Computed values

As measured, unstrained As2S2Se (amorphous) has an optical gap of 1.79 eV (298 K, glass; edge at 15% transmission, 0.178 cm thick (absorption about 8 cm-1), optical transmission). We ran DD-RSH-CAM on As2S2Se (R3m) (+1% biaxial strain in (0001), no Poisson relaxation) and found that its calculated band gap is 0.9 eV.
We ran PBEsol on ScTlF6 (R-3) (remark: doubtful) and found that its hole effective mass (harmonic mean over directions) is 7.171 m₀.
We ran r2SCAN on As9Se4S2 (P-1) and found that its enthalpy of formation is 0.0 eV per atom.
We ran r2SCAN+rVV10 on Sr4In5La (P4/mmm) and found that its electronic density of states near the Fermi level (within about 0.2 eV) is 0.523 states/eV per atom.
Experiment gives unstrained Ba2ScTaO6 (Fm-3m) a band gap of 4.66 eV (powder, diffuse reflectance). When Ba2ScTaO6 (P4/mmm) (-1.5% uniaxial strain along [001]) is calculated with PBEsol, the calculated band gap is 1.1 eV.
In the lab, PbCO3 (Pnma) shows a band gap of 4.4 eV. We ran HSE06 on PbCO3 (Pmmn) and found that its calculated minimum direct energy gap is 4.980 eV.
When NaZnI3 (C2/m) is calculated with rev-vdW-DF2, the volume is 36 Å^3/atom.
When AuCuSb (F-43m) is calculated with MS2, the electronic density of states near the Fermi level (within about 0.2 eV) is 0.329 states/eV per atom and the mean carrier speed at the Fermi energy is 9.673 10⁵ m/s.
We ran HSE06 on CdMn3Se2Te2 (R3m) (at 0.5 GPa) (remark: not the ground state) and found that its magnetization M is 1.9 μ_B/atom.
We ran PBEsol on Au2SiS2Se (Imm2) and found that its mass density is 7.249 g cm⁻³, its average nearest-neighbor distance is 2.267 angstrom, its unit cell dimension a is 4.018 angstrom, its unit-cell edge length b is 11.25 angstrom, its lattice constant c is 5.728 angstrom and its avg. NN distance at the Au site (4 neighbors) is 2.494 angstrom.
When MgSc2Fe (P4/mmm) is calculated with LDA, the wavenumber of the lowest-lying optical phonon at the Brillouin zone centre (negative if imaginary) is 126.2 cm^-1.
When ZrS (P4/nmm) (+1% uniaxial strain parallel to [100]) is calculated with r2SCAN, the electronic density of states near the Fermi level (within about 0.2 eV) is 0.648 states/eV per atom, the mean carrier speed at the Fermi energy is 4.757 10⁵ m/s, the energy relative to the unstrained structure is 0.464 meV atom⁻¹ and the axial stress under uniaxial loading (tensile positive) is 0.878 GPa.
When Al2SbBi (R-3m) is calculated with HSE06, the volume is 24 Å^3/atom.
Measurements on unstrained Fe3Al (D03, Fm-3m) find an ordered moment of 2.14 μB (for Fe, the other Fe site, not Fe1). When Fe3Al (Fm-3m) (ε_biax = +1% in the (111) plane) is calculated with HSE06, the electronic density of states near the Fermi level (within about 0.2 eV) is 0.461 states/eV per atom, the near-EF spin polarization is -47.46 % and the largest atomic spin magnetic moment is 2.876 μB.
When MgIr2O6 (Cmmm) is calculated with MS1, the electronic density of states near the Fermi level (within about 0.4 eV) is 0.457 states/eV per atom.
When Hg2RhAl3 (R-3m) (at 10 gigapascals) is calculated with r2SCAN, the bulk modulus B is 148 GPa.
We ran r2SCAN+rVV10 on NaScW2O8 (P-3m1) and found that its median of the optical transition energies is 8.210 eV.
When C20H16Br2 (P-1) (ε_biax = -1.5% in the (001) plane) is calculated with HSE06+D3, the longest C–X distance (X = first-shell neighbor) is 1.484 angstrom and the strain along the (001) plane normal is 0.597 %.
We ran SevenNet-l3i5 (machine-learned potential) on V6MnCo (Pm-3) and found that its arithmetic mean of the Voigt and Reuss shear moduli is 68.13 GPa, its Young's modulus (Voigt–Reuss–Hill average) is 185.3 GPa, its elastic tensor component C11 is 299.3 GPa, its elastic tensor component C12 is 180.9 GPa, its elastic tensor component C44 is 74.82 GPa and its ν (Hill average) is 0.360.
When Hf2SnS4Se2 (P3m1) (ε_biax = -0.75% in the (0001) plane) is calculated with HSE06+D3(BJ), the calculated band gap is 1.2 eV.
When Ti4TaC5 (I4/m) (at 10 GPa) is calculated with r2SCAN, the volume is 10 Å^3/atom.
When Sr2RhAl (R3m) is calculated with r2SCAN, the volume is 33 Å^3/atom.
When LaCdGa2Al4 (P4/mmm) is calculated with PBEsol, the mass density is 5.125 g cm⁻³, the average nearest-neighbor distance is 2.663 angstrom, the unit cell dimension a is 4.540 angstrom, the lattice constant c is 7.838 angstrom and the avg. NN distance at the Cd site (8 neighbors) is 2.686 angstrom.
When MoZn2Cu (I4/mmm) is calculated with PBEsol, the electronic density of states near the Fermi level (within about 0.2 eV) is 0.743 states/eV per atom, the mean carrier speed at the Fermi energy is 2.569 10⁵ m/s, the near-EF spin polarization is -36.77 % and the largest atomic spin magnetic moment is 0.647 μB.